trigonal Mg2CdZnSe4 [P3m1, No. 156] was studied in HSE06, where its calculated E_gap equals 2.27 eV. Within HSE06, monoclinic Zr2TaNb2Fe [C2/m, No. 12] is found to have a calculated E_gap of 0.00 eV. monoclinic RhTeBr [C2/m, No. 12] was studied in HISS+SOC, where its calculated E_gap equals 1.82 eV. Li4Ba2Cd4SiGe3 [Cm] was studied in OFR2, where its calculated E_gap equals 0.00 eV. The (100) surface of SrNiGa3 [I4mm] (10.7 Å film) was studied in HSE06, where its calculated E_gap equals 0.00 eV. The (100) surface of AgSbS [Pnma] (18.5 Å film) was studied in HSE12s+SOC, where its calculated E_gap equals 0.88 eV. Within HSE06, a thin (10-10)-oriented layer of LaPtPdIn (approximately 8 Å thick) is found to have a calculated E_gap of 0.00 eV. The (110) facet of tetragonal Ag2Cu7 [I4/mmm, No. 139] (3.9 Å slab) was studied in PBEsol, where its calculated E_gap equals 0.00 eV. A thin (100)-oriented layer of LaAuInGa2 (approximately 9 Å in thickness, {100}-oriented with respect to the parent tetragonal axes) was studied in PBEsol, where its calculated E_gap equals 0.00 eV. Within HISS, K3HSe2O8 [C2/m] is found to have a calculated E_gap of 7.07 eV. The (010) facet of orthorhombic GaTaO4 [Pbcn, No. 60] (17.4 Å slab) was studied in HISS, where its calculated E_gap equals 5.50 eV. In the lab, bulk GaTaO4 (P2/c) shows a band gap of 4.61 eV (powder, diffuse reflectance). The (101) surface of Rh2NiGa3 [P4/mmm] (11.3 Å film) was studied in HSE06, where its calculated E_gap equals 0.00 eV. A thin (110)-oriented layer of CoPt2Cu (ca. 8 Å thick, outermost cobalt exchanged for rhodium) was studied in r2SCAN, where its calculated E_gap equals 0.00 eV. Within PBEsol, the (11-20) facet of hexagonal Ti4RuAlN2 [P-6m2, No. 187] (5.9 Å slab) is found to have a calculated E_gap of 0.00 eV. Within TM, the (001) facet of orthorhombic CaCuP2 [Cmcm, No. 63] (12.8 Å slab) is found to have a calculated E_gap of 0.00 eV. The (001) facet of tetragonal WSi [P4/nmm, No. 129] (11.2 Å slab) was studied in rev-vdW-DF2, where its calculated E_gap equals 0.00 eV.